First-principles data

compound & space group & case & functional & theoretical direct band gap [eV] & lab value \\
\hline
SnO & Pmn2$_1$ & - & rev-vdW-DF2 & 2.069 & SnO (P4/nmm): smallest direct gap 2.27 eV \\
GaAl$_2$B$_2$N$_5$ & Cm & -2% [001] uniaxial strain & PBEsol & 2.898 & - \\
Ba$_2$SrTi$_3$O$_9$ & Pm & - & HSEsol & 3.847 & - \\
Sc$_2$Ge$_2$Te$_5$ & P$\bar{3}$m1 & +3% uniaxial deformation along [1$\bar{1}$00], cell otherwise fixed & PBEsol0 & 1.610 & - \\
Pb2TiHfO6 & I4mm & - & mBJ & 3.384 & - \\
InAlP2 & P-4m2 & - & GW (G0W0@PBE) & 2.269 & Al0.5In0.5P (alloy, F-43m): smallest direct gap 2.69 eV (film, 5 K) \\
ordered InP$_{0.5}$As$_{0.5}$ & P$\bar{4}$m2 & +1.5% [001] uniaxial strain & B3LYP & 1.030 & - \\
SbInSeTe$_2$ & - & 2D sheet & HSE06 & 1.158 & - \\
ReO3-type WO$_3$ & - & -1% biaxial strain parallel to (001) & r2SCAN & 2.042 & unstrained WO3 (P21/c): smallest direct gap 3.5 eV (direct optical gap, photoelectrochemical) \\
TaVO$_5$ & Pm & at a pressure of 6 GPa & HSE06 & 2.643 & - \\
CuAu-ordered Ga$_{0.5}$Al$_{0.5}$As & - & (001)-plane biaxial strain: +2%, cell clamped out of plane & HSE06@PBE & 1.202 & - \\
ScAl3N4 & P3m1 & - & PBEsol & 3.015 & - \\